Simulation summary

compound & symmetry & system & method & atomic volume [Å^3/atom] & experiment \\
\hline
In5N2Sb3 & Imm2 & - & DFT-r2SCAN & 24 & - \\
C15 W2Zr & - & - & DFT-PBEsol & 18 & volume 18.40 Å³/atom (diffraction) \\
VW3Se7Te & P3m1 & - & r2SCAN+D3(BJ) & 21 & - \\
PdS & P6_3/mmc & ε_biax = -1% in the (0001) plane & DFT (LDA) & 15 & unstrained PdS (P42/m): volume 17.07 Å³/atom (diffraction) \\
CoCr2Ir2Ni & Pm & - & vdW-DF2 & 13 & - \\
Pd3NiSn2Sb6 & R-3 & - & BEEF-vdW & 24 & - \\
CH3N3O2Se & P-1 & - & r2SCAN+D3(BJ) & 12 & - \\
NpSe & Pm-3m & - & MS1 & 22 & - \\